Computed values

Crystal & Symmetry & System & Functional & Remark & Calculated E$_{g}$ [eV] & experimental value \\
\hline
Al1 Ga3 N4 & Pm$\bar{3}$m, cubic & - & PBE+D3(BJ) & - & 0.82 & Al1 Ga3 N4 (alloy, P63mc): band gap = 3.95 eV (film, 106 nm, 300 K, spectroscopic ellipsometry) \\
1T-SnSe$_{2}$ & P$\bar{3}$m1, trigonal & - & HSEsol & - & 0.90 & band gap = 1.0 eV (CdI2 type (C6), indirect) \\
Se1 Zn1 & - & (110) thin film, ≈12 Å thick, Se → Te substitution at the outermost Se sites & HSE06 & - & 2.27 & - \\
Ge2 Si1 & Imma, orthorhombic & (100) surface plane, hydrogen-terminated film, 7.9 Å thick & r²SCAN+rVV10 & - & 1.42 & - \\
Mo3 Se4 & R$\bar{3}$m, rhombohedral & isolated sheet, 2L & PBE+D3(BJ) & - & 0.00 & bulk Mo3 Se4 (Chevrel phase, R-3): band gap = 0 eV (a metal, no gap) \\
Al3 N2 P1 & Cmc2$_{1}$, orthorhombic & (110) surface plane, 10.1 Å thick layer & PBE0@PBE & - & 3.80 & - \\
Al2 Li1 Rh1 & Fm$\bar{3}$m, cubic & (110) surface plane, 8.5 Å thick layer & r²SCAN & - & 0.00 & - \\
CsCl-type FeRh & - & (110) surface plane, 6.4 Å thick layer & PBE & - & 0.00 & - \\
Ga1 In1 O4 Zn1 & R3m, rhombohedral & (11$\bar{2}$0) surface plane, 8.4 Å thick layer & PBE & - & 1.31 & bulk Ga1 In1 O4 Zn1 (R-3m): band gap = 3.5 eV (single crystal) \\
Hf1 N2 Ti1 & Pmmn, orthorhombic & (001) surface plane, 18.7 Å thick layer & PBE & - & 0.00 & - \\
Lu1 Na1 S2 & R$\bar{3}$m, rhombohedral & (11$\bar{2}$0) surface plane, 5.7 Å thick layer & HSE06 & - & 2.84 & - \\
cubic diamond (C) & - & - & LAK & - & 4.71 & band gap = 5.5 eV (diamond) \\
O1 Ti1 & - & (11$\bar{2}$0) thin film, ≈8 Å thick, Ti → Si substitution at the outermost Ti sites & PBEsol & - & 0.34 & - \\
Zn4S3Se & P3m1 & (11-20) surface, 3.8 Å film & HSE06@PBE & - & 4.22 & - \\
As1 F6 Rb1 & R$\bar{3}$, rhombohedral & (11$\bar{2}$0) surface plane, 3.8 Å thick layer & HSE06@PBE & - & 8.33 & - \\
Ge3As4 & P-43m & - & r²SCAN0 & doubtful: the step to a band edge, which was taken from another method's bands, may not hold here & 1.49 & - \\
Cd1 Hg3 Te4 & P$\bar{4}$3m, cubic & - & PBEsol+D3 & - & 0.00 & - \\
Al1 O2 Rb1 & Pna2$_{1}$, orthorhombic & (010) surface plane, 8.0 Å thick layer & HSE06@PBE & - & 4.34 & - \\
Ca1 F4 Mg1 & P4/mmm, tetragonal & - & PBEsol & - & 6.30 & - \\
GaAlSb2 & Cm & (010) surface, 8.8 Å film & LDA & - & 0.77 & - \\
chalcopyrite CuInSe2 & I-42d & (110) surface, 4.1 Å film & HSEsol & - & 2.01 & bulk CuInSe2 (chalcopyrite, I-42d): band gap = 1.0 eV (direct) \\
C2 Ge1 Si3 & I$\bar{4}$m2, tetragonal & (100) surface plane, 6.5 Å thick layer & PBE & - & 0.00 & - \\
As1 Ce1 S1 & P4/nmm, tetragonal & - & PBE & - & 0.00 & - \\
CsCl-type TlI & Pm-3m & (110) surface, 5.9 Å film & PBEsol & - & 1.75 & bulk TlI (Cmcm): band gap = 2.79 eV \\